First-principles data

Task: estimate the r2SCAN result for tetragonal TaN (space group I4$_{1}$md).
Answer: calculated smallest direct gap 1.043 eV

In experiments on unstrained Ni2SiO4 (Pnma), the ordered moment is 2.03 μB (for Ni, 2 K, neutron powder diffraction).
Task: estimate the optB88-vdW result for Ni2SiO4 (space group Fd-3m) (-0.8% biaxial strain in the (110) plane).
Answer: largest spin moment on one atom 1.560 μB